Simulation summary

optPBE-vdW gives Zr2CoSb in P21/m a volume per atom of 20 Å³/atom.

DFT (r2SCAN) predicts that TiIrSi in Pnma (-0.5% [001] uniaxial strain) has a volume per atom of 14 Å³/atom.

r²SCAN+SOC predicts that Hf4C2GeZn in P-6m2 has a volume per atom of 16 Å³/atom.

Measurements on unstrained NbB (Cmcm) find a volume of 11.39 Å³/atom (diffraction). DFT (PBEsol) gives CrB-type NbB (biaxial ε∥ = +2%, (010) plane) a volume per atom of 12 Å³/atom.

PET-OMat-S (machine-learned potential) gives Be12Ta in I4/mmm a volume per atom of 9 Å³/atom.

DFT (PBEsol) gives MgZrCd in P4/nmm a volume per atom of 21 Å³/atom.

PET-OMat-S (machine-learned potential) gives In2Al3As4Sb in Imm2 a volume per atom of 27 Å³/atom.

SevenNet-0 (machine-learned potential) predicts that YRuPO in P4/nmm (biaxial ε∥ = -1%, (001) plane) has a volume per atom of 16 Å³/atom.

OFR2 gives VAu3 in Pm-3m a volume per atom of 17 Å³/atom.

DFT (PBEsol) predicts that Ba5Hf4O13 in I4/mmm (-1% [001] uniaxial strain) has a volume per atom of 15 Å³/atom.

DFT (PBEsol) predicts that ZrTiNi2Si2 in R3m has a volume per atom of 15 Å³/atom.

r²SCAN+D4 gives LaAlP2O6 in R-3m (under 15 GPa) a volume per atom of 10 Å³/atom.

MACE-MPA-0 (machine-learned potential) gives Cr2GaN in P63/mmc a volume per atom of 11 Å³/atom.

DFT (r2SCAN) gives PuTl3 in Pm-3m (+4.5% biaxial strain in the (111) plane) a volume per atom of 29 Å³/atom.

PET-OMat-S (machine-learned potential) gives MgZnMo2O8 in P2 a volume per atom of 11 Å³/atom.

As measured, TaPbSe2 (P-6m2) has a volume of 23.96 Å³/atom (diffraction). BEEF-vdW predicts that TaPbSe2 in P63/mmc has a volume per atom of 25 Å³/atom.